ScGaO3 (space group R32), on the lattice of InGaO3 by DFT-PBE (remark: without LO-TO splitting) → highest optical phonon frequency at Γ 576 1/cm
zinc blende Si0.5Ge0.5 by DFT-PBE (remark: without LO-TO splitting) → highest optical phonon frequency at Γ 401 1/cm; vs measured: Si0.5Ge0.5 (diamond-type random alloy, Fd-3m): highest zone-centre phonon 490 cm⁻¹ (film, 300 K, Raman scattering)
hexagonal InN, +3% biaxial strain in the (0001) plane, other dimensions held by MACE-MPA-0 (machine-learned potential) (remark: without LO-TO splitting) → highest optical phonon frequency at Γ 516 1/cm; vs measured: InN (F-43m): highest zone-centre phonon 457 cm⁻¹ (film, Raman scattering)
LiIn7 (space group P-6m2) by MACE-MPA-0 (machine-learned potential) (remark: without LO-TO splitting) → highest optical phonon frequency at Γ 283 1/cm